First-principles data

AlBP2 (R3m)
functional: TPSS
hole eff. mass (directional harmonic avg.): 0.357 m₀

MgSSe2Zn2 (I-4m2)
functional: PBEsol
hole eff. mass (directional harmonic avg.): 0.348 m₀
shear modulus (VRH average): 23.10 GPa
modulus of elasticity (Hill average): 61.70 GPa
elastic constant C11: 103.1 GPa
elastic constant C12: 30.83 GPa

zinc-blende GeSi, -0.5% biaxial strain in the (001) plane
functional: r2SCAN
hole eff. mass (directional harmonic avg.): 0.160 m₀
energy relative to the unstrained structure: 0.555 meV per atom
mean biaxial stress (tension positive): -0.834 GPa

LiS2Y (R-3m), on the lattice of LiYSe2
functional: WC
hole eff. mass (directional harmonic avg.): 0.902 m₀

Ruddlesden-Popper CdCl4Cs2
functional: vdW-DF2
remark: doubtful
hole eff. mass (directional harmonic avg.): 3.123 m₀

zinc-blende InP
functional: r²SCAN+SOC
hole eff. mass (directional harmonic avg.): 0.168 m₀
measured: hole mass 0.6 m_e (298 K, density-of-states)

cubic CdF2, +2.4% biaxial strain in the (001) plane, other dimensions held
functional: r2SCAN
remark: doubtful
hole eff. mass (directional harmonic avg.): 2.677 m₀

BGaNP (P3m1), +3.6% biaxial strain in the (0001) plane, other dimensions held
functional: PBEsol
remark: doubtful: the gap is so narrow that the bands may be inverted
hole eff. mass (directional harmonic avg.): 0.359 m₀

wurtzite BP (P63mc), +0.8% biaxial strain in the (11-20) plane
functional: SCAN
hole eff. mass (directional harmonic avg.): 0.357 m₀
energy relative to the unstrained structure: 1.629 meV per atom
mean biaxial stress (tension positive): 3.686 GPa

ScAgO2 (P63/mmc)
functional: AM05
hole eff. mass (directional harmonic avg.): 1.713 m₀

GeMg2O4 (Fd-3m)
functional: LDA
hole eff. mass (directional harmonic avg.): 0.898 m₀

As2O6Pb (P-31m), on the lattice of PbSb2O6
functional: PBEsol
hole eff. mass (directional harmonic avg.): 0.734 m₀

2H-SZn
functional: PBE
hole eff. mass (directional harmonic avg.): 0.447 m₀
measured: hole mass 0.49 m_e (in the basal plane, top)

α-CaF2
functional: PBE+D3
hole eff. mass (directional harmonic avg.): 2.020 m₀

BN (F-43m), at 4 GPa
functional: PBEsol
hole eff. mass (directional harmonic avg.): 0.517 m₀
shear modulus (VRH average): 395.3 GPa
modulus of elasticity (Hill average): 892.2 GPa
elastic constant C11: 810.7 GPa
elastic constant C12: 194.9 GPa
measured: BN (cubic, F-43m) at ambient pressure: shear modulus 409 GPa (isotropic average), Young's modulus 860 GPa, C11 820 GPa (298 K), C12 190 GPa (298 K)

cubic CdTe, at 3 GPa
functional: r2SCAN
hole eff. mass (directional harmonic avg.): 0.214 m₀
measured: CdTe (F-43m) at ambient pressure: hole mass 0.72 mₑ (of the heavy hole)

wurtzite CuCl (P63mc)
functional: TPSS
hole eff. mass (directional harmonic avg.): 1.032 m₀
measured: CuCl (F-43m): hole mass 2 m_e

HgNa2O2 (I4/mmm), -1.5% biaxial strain in the (001) plane
functional: r2SCAN
remark: doubtful
hole eff. mass (directional harmonic avg.): 1.907 m₀

CNNaO (R3m), +1% biaxial strain in the (0001) plane
functional: mBJ
hole eff. mass (directional harmonic avg.): 3.229 m₀

matlockite-type FIPb
functional: PBEsol
hole eff. mass (directional harmonic avg.): 0.896 m₀
shear modulus (VRH average): 12.15 GPa
modulus of elasticity (Hill average): 30.29 GPa
elastic constant C11: 60.17 GPa
elastic constant C12: 21.52 GPa

Cs4H3F (Pm-3m)
functional: PBEsol
hole eff. mass (directional harmonic avg.): 0.568 m₀
shear modulus (VRH average): 8.56 GPa
modulus of elasticity (Hill average): 21.16 GPa
highest Gamma-point phonon wavenumber of the calculated cell: 506.6 cm⁻¹
energy of mixing ΔE_mix (reference states: CsF and CsH, both in space group Fm-3m): 5.087 meV per atom
VRH Poisson's ratio: 0.235

rock-salt SSr
functional: revPBE
hole eff. mass (directional harmonic avg.): 0.569 m₀

B2NP (P3m1)
functional: LDA
remark: doubtful: the gap is so narrow that the bands may be inverted
hole eff. mass (directional harmonic avg.): 0.327 m₀

InN2Sc (P-4m2), on the lattice of InGaN2
functional: PBE
hole eff. mass (directional harmonic avg.): 0.983 m₀